| compound | symmetry | case | observed | functional | remark | result |
|---|---|---|---|---|---|---|
| Co3Ni2Cu2 | R3m | Ir substituting for Co (next to 9 Co and 3 Ni), 16.7% Ir | - | LDA | - | DOS near EF (about ±0.4 eV) 1.133 states/eV per atom; spin polarization around the Fermi energy -48.47 %; net spin magnetic moment per cell 10.08 Bohr magnetons; highest spin magnetic moment among all atomic sites 1.593 Bohr magnetons |
| V3TaNb2C6 | P-1 | W substituting for Nb, 1 in 4 | - | HSE06 | - | DOS near EF (about ±0.4 eV) 0.318 states/eV per atom |
| Ag₅Al₇ | P2/m, #10 | Si on the Al site (Si_Al) (next to 7 Ag and 5 Al), 1 in 14 | - | r2SCAN+rVV10 | - | DOS near EF (about ±0.4 eV) 0.303 states/eV per atom |
| La₂AsSb | P4/mmm, #123 | - | - | r2SCAN | - | DOS near EF (about ±0.4 eV) 0.112 states/eV per atom |
| GaS | R3̄m, #166 | Fe on the Ga site (Fe_Ga), 1 in 14 | - | rVV10 | - | net spin magnetic moment per cell 3.074 Bohr magnetons; highest spin magnetic moment among all atomic sites 2.670 Bohr magnetons |
| HfTiCu | P4/nmm | (110) surface, 6.5 Å film | - | PBEsol | - | surface energy per unit area 2.15 J/m2 |
| ScFeIrRh | F4̄3m, #216 | (1 1 0) slab, 4.4 Å film | - | PBEsol+SOC | - | net magnetization 0.82 μB per atom |
| Sc₂ZrGa₉ | P4/mmm, #123 | - | - | HSE06 | - | DOS near EF (about ±0.4 eV) 0.338 states/eV per atom |
| BaPd₂P | I4₁/amd, #141 | Zn on the Pd site (Zn_Pd), 1 in 16 | - | r2SCAN | - | energy of substitution 0.29 eV |
| V₃GaC | Cmcm, #63 | Si on the C site (Si_C), 1 in 6 | - | r2SCAN | - | unit-cell parameter a 3.086 Å; length of lattice vector b 9.966 Å; c-axis length 8.067 Å; mean dopant-site bond length (CN = 6) 2.252 Å; volume change per atom 3.407 % |
| Mg2Y3Sc | - | (101) film, about 14 Å thick ({301} on the underlying tetragonal axes), with In for the outermost Mg | - | HSE06 | - | calculated band gap Eg 0.00 eV |
| SrLaAgSe₃ | P2₁/m, #11 | (1 0 0) slab, 15.3 Å film | - | mBEEF | - | electron affinity χ 3.87 eV |
| Sc₂ZrZn | P4/mmm, #123 | - | - | r2SCAN | - | unit-cell parameter a 3.239 Å; c-axis length 8.081 Å |
| Zr₆IrTeSe | P6̄2c, #190 | - | - | SOGGA | - | DOS near EF (about ±0.4 eV) 0.713 states/eV per atom |
| FeCo₆Ni₂ | Immm, #71 | (0 0 1) slab, 10.5 Å film | - | r2SCAN | - | DOS near EF (about ±0.2 eV) 0.868 states/eV per atom; spin polarization around the Fermi energy -69.88 %; highest spin magnetic moment among all atomic sites 2.922 Bohr magnetons |
| La₃CuO₆ | - | (110)-cut slab, about 10 Å thick (on the ordered crystal's own axes) | - | OFR2 | - | valence band maximum below the vacuum level 5.07 eV |
| MgCo | Fd-3m | neutral Mg vacancy, 24-atom cell | - | r2SCAN | - | highest spin magnetic moment among all atomic sites 1.935 Bohr magnetons |
| NaSnBr₃ | - | isolated sheet | - | PBEsol | - | valence band maximum below the vacuum level 6.25 eV |
| LaPd₂Au | Pmma, #51 | - | - | PBEsol | - | formation energy -0.73 eV atom⁻¹ |
| RbGaF₃ | P1, #1 | neutral interstitial Cu atom (Cuᵢ), 30-atom cell | - | HLE16 | - | net spin magnetic moment per cell 0.996 Bohr magnetons; highest spin magnetic moment among all atomic sites 0.265 Bohr magnetons |
| MgCdZn2O4 | P-42m | neutral Cd vacancy, 32-atom cell | - | PBEsol+U | - | net spin magnetic moment per cell 2 Bohr magnetons; highest spin magnetic moment among all atomic sites 0.295 Bohr magnetons |
| RbReO₄ | I4₁/a, #88 | (0 0 1) slab, 13.0 Å film | - | PBEsol | - | electron affinity χ 3.25 eV |
| MgZn3C4N8 | C2 | - | - | PBEsol | doubtful | hole effective mass (harmonic mean over directions) 1.494 mₑ |
| Heusler Co₂MnGa | Fm3̄m, #225 | - | saturation moment per atom = 1.035 μB (5 K, magnetometry) | PBEsol | - | net magnetization 1.02 μB per atom |